Computed values

DFT-r2SCAN run on orthorhombic Al₄CoCu₃Ta₄ (space group Amm2), under 10 GPa finished: cell volume per atom = 13.5 Å3/atom
PET-OMat-S+D3(BJ) (machine-learned potential) run on orthorhombic Mg₂O₃V (space group Immm), uniaxially strained by +2% along [010] finished: cell volume per atom = 9.9 Å3/atom
MACE-MPA-0 (machine-learned potential) run on tetragonal BaO₆Ti₂Y (space group P4/mmm) finished: cell volume per atom = 12.5 Å3/atom
SevenNet-0 (machine-learned potential) run on BaLa5Te8 (space group I-4) finished: cell volume per atom = 33.7 Å3/atom
r2SCAN+D3(BJ) run on monoclinic HfS₄Se₂Ti₂ (space group Cm) finished: cell volume per atom = 21.1 Å3/atom
DFT (LDA) run on trigonal HgS₃TeZn₃ (space group P3m1) finished: cell volume per atom = 22.5 Å3/atom
PET-MAD-S 1.6 (machine-learned potential) run on Ca2Pt2Pd2P3 (space group I-4m2) finished: cell volume per atom = 17.9 Å3/atom
DFT-r2SCAN run on tetragonal CuOPTh (space group P4/nmm), -2% equibiaxial strain in (110) finished: cell volume per atom = 15.4 Å3/atom
DFT-PBEsol run on monoclinic AlGa₂N₄Sc (space group Pm) finished: cell volume per atom = 11.8 Å3/atom
rigid-ion Morse (force field) run on hexagonal O₄SiSn (space group P6₃) (remark: doubtful) finished: cell volume per atom = 22.5 Å3/atom
DFT-PBEsol run on tetragonal As₄Ca₂Ir₃ (space group P4mm) finished: cell volume per atom = 18.7 Å3/atom
DFT (LDA) run on BaCa2Ag3O6 (space group C2/m) finished: cell volume per atom = 13.8 Å3/atom
PET-MAD-S 1.6+D3(BJ) (machine-learned potential) run on C48H20Cl4 (space group P-1), at 2 GPa finished: cell volume per atom = 9.3 Å3/atom [measured: C48H20Cl4 (P-1) at ambient pressure: volume = 10.75 Å³/atom (200 K, diffraction)]
PET-MAD-S 1.6 (machine-learned potential) run on tetragonal Si (space group P4₃2₁2) finished: cell volume per atom = 18.4 Å3/atom [measured: Si (Fd-3m): volume = 20.02 Å³/atom (298 K, diffraction)]
HSE03 run on monoclinic Ba₂H₃N₃Sr₄ (space group C2/m), +1.5% equibiaxial strain in (010) finished: cell volume per atom = 21.2 Å3/atom
DFT-r2SCAN run on hexagonal AuCdSb (space group P6₃mc) finished: cell volume per atom = 23.7 Å3/atom
DFT-PBEsol run on orthorhombic Fe₂MnSn₃ (space group Cmmm) finished: cell volume per atom = 17.3 Å3/atom
PET-OMat-S (machine-learned potential) run on Ir7Pd2 (space group P-62m) finished: cell volume per atom = 14.8 Å3/atom
SevenNet-0 (machine-learned potential) run on cubic NiReSn (space group P4̄3m), under 20 GPa finished: cell volume per atom = 15.6 Å3/atom
DFT-PBEsol run on monoclinic S₂Se₂V₅ (space group C2/m), +1.2% equibiaxial strain in (001) finished: cell volume per atom = 14.6 Å3/atom
DFT-r2SCAN run on tetragonal GaHg₂NaO₄ (space group I4̄2m) finished: cell volume per atom = 15.4 Å3/atom
SevenNet-0 (machine-learned potential) run on trigonal Co₅Ni₄Pt (space group P3m1) finished: cell volume per atom = 11.6 Å3/atom
r2SCAN+D3(BJ) run on monoclinic O₃S (space group P2₁/c), uniaxially strained by -2% along [001] finished: cell volume per atom = 12.4 Å3/atom [measured: unstrained O3S (P21/c): volume = 13.78 Å³/atom (diffraction)]
SevenNet-l3i5 (machine-learned potential) run on BaPbIrGe2 (space group I4mm) finished: cell volume per atom = 24.5 Å3/atom